Simulation summary

Bi2O2ICl (space group P4mm) by r²SCAN+D4 -> heat of formation -1.27 eV atom⁻¹
antifluorite Na2Se by DFT-r2SCAN -> heat of formation -1.27 eV atom⁻¹ [measured: formation enthalpy -342 kJ/mol (298 K, thermochemical tables)]
K2ClF6H (space group P2_1/c, No. 14) by DFT-HSE06 -> calculated smallest direct band-gap energy Eg,dir 5.94 eV, crystallographic density Dx 2.27 g cm⁻³, E_hull (compound itself excluded from the hull) 5 meV/atom
CaGe3HCl5 (space group P3m1, No. 156) by DFT-r2SCAN (remark: or more) -> heaviest principal electron mass 50 m₀, maximum eigenvalue of the hole effective-mass tensor 50 m₀
Sn7Ir3 (space group Im-3m, No. 229) by DFT-r2SCAN -> heat of formation -0.25 eV atom⁻¹
WTl2O4 (space group F-43m, No. 216) by DFT-HSE06 -> calculated smallest direct band-gap energy Eg,dir 3.51 eV
KS2Cl7 (space group P-1, No. 2) by DFT-r2SCAN -> heat of formation -0.62 eV atom⁻¹
MgTcB4 (space group Immm) by DFT-r2SCAN -> V/N 8.7 Å³ per atom
WCdPb2O6 (space group R3, No. 146) by HSE06 with spin-orbit coupling -> HSE06 Rashba coefficient αR at the VBM 0.16 eV Å, overall weight of one spin axis in the CB-edge spin texture with the HSE06 hybrid functional 38 %, offset of the smallest direct gap above the band gap from the HSE06 hybrid functional with spin-orbit interaction 0.01 eV, overall weight of one spin axis in the VB-edge spin texture with the HSE06 hybrid functional 38 %, valley splitting energy at the top of the valence band with the HSE06 hybrid functional 0.000 meV
Cd4KP3 (space group R-3m, No. 166), temperature: 300 by PET-OMAD, anharmonic (SCPH), static frequency at 300 K (on a structure that the potential relaxed and DFT didn't) -> static ω(Γ) of the lowest optical branch at T = 300 K (SCPH, MLIP) 39 cm^-1
antiperovskite TlTi3N by r²SCAN+rVV10 -> heat of formation -0.91 eV atom⁻¹
LaFrO2 (space group P6_3/mmc, No. 194) by DFT-HSE06 -> E_hull (compound itself excluded from the hull) -14 meV/atom
HfLuSbTe (space group R3m, No. 160) by DFT-PBEsol -> magnetic moment per atom 0.00 μB/atom
BeZr3C3 (space group R3m, No. 160), wavelength: 633, thickness: 10 by PBE, for the best-conducting or the mean polarisation -> lowest plasmon energy for the electric field along the most conductive direction or averaged over directions 19.49 eV
AuNa2Sb (space group Cmcm, No. 63) by DFT-r2SCAN -> crystallographic density Dx 5.89 g cm⁻³, E_hull (compound itself excluded from the hull) -53 meV/atom
NbOBr2F (space group Imm2, No. 44) by rev-vdW-DF2 -> V/N 24.4 Å³ per atom